First-principles data

Ga5AlN6 (P3m1); PBE; calculated smallest direct gap 2.201 eV
TaSi5C6 (P3m1); r2SCAN+rVV10; density of states within about 0.4 eV of the Fermi level 0.180 states/eV per atom
cubic F2 Sn1 (Fm-3m); r2SCAN (remark: doubtful: it includes the strain energy of another functional's geometry); energy of formation -2.28 eV per atom [experimental value: F2 Sn1 (C2/c): formation enthalpy -672.1 kJ/mol (at 298 K, by solution calorimetry)]
rhombohedral Pb1 S1 Se1 Zn1 (R3m); MACE-MPA-0 (machine-learned potential); volume 29.3 Å³ per atom
hexagonal Ga1 Mn6 Sn1 (P-6m2), +1.6% uniaxial strain along [0001]; LDA; density of states within about 0.2 eV of the Fermi level 1.512 states/eV per atom; spin polarisation near the Fermi level 58.47 %; largest spin moment on one atom 1.237 μB
Cs2NaAlF6 (Fm-3m); r2SCAN; density 4.511 g/cm³; mean distance to the nearest neighbour 2.142 Å; lattice constant a 8.585 Å; mean distance from the Cs site to its 12 nearest neighbours 3.051 Å [experimental value: a = 8.628 Å (cubic elpasolite, high-pressure form)]
rock-salt CdTe (Fm-3m), +0.5% biaxial strain in the (001) plane; r2SCAN; calculated band gap 0.00 eV [experimental value: unstrained CdTe (phase not stated): band gap 1.44 eV (298 K, one of two phases listed, phase not identified)]
tetragonal Ga1 Mg6 Sn1 (P4/mmm); SevenNet-0 (machine-learned potential) (remark: without LO-TO splitting); top optical phonon 219 cm⁻¹
Te2 Ti1, nanosheet, +2.4% biaxial strain in its plane; r2SCAN; work function 5.02 eV
monoclinic Al3 Bi1 O6 (Cm); MACE-MPA-0 (machine-learned potential) (remark: without LO-TO splitting); top optical phonon 751 cm⁻¹
orthorhombic Cd1 F7 Li2 V1 (Imma); PBE+U; net moment 0.18 μB per atom
rhombohedral Cd1 Mg4 S5 (R3m); PBEsol; energy of formation -1.26 eV per atom
cubic O3 Ti1 Y1 (Pm-3m); PBE (remark: without LO-TO splitting); top optical phonon 670 cm⁻¹ [experimental value: O3 Ti1 Y1 (Pnma): highest zone-centre phonon 650 cm⁻¹ (single crystal, 80 K, polarized Raman scattering)]
tetragonal Co1 Fe4 Ni2 Pt1 (P4/mmm); PBE; lattice constant a 4.287 Å; lattice constant c 5.337 Å; density 10.07 g/cm³; mean distance to the nearest neighbour 2.503 Å
SnTeO4 (Cmmm); GW (G₀W₀@PBE); calculated band gap 1.09 eV
cubic Rb2 Te1 (Fm-3m), on the lattice of K2Te; WC; calculated band gap 2.13 eV [experimental value: unstrained Rb2 Te1 (phase not stated): band gap 3.3 eV]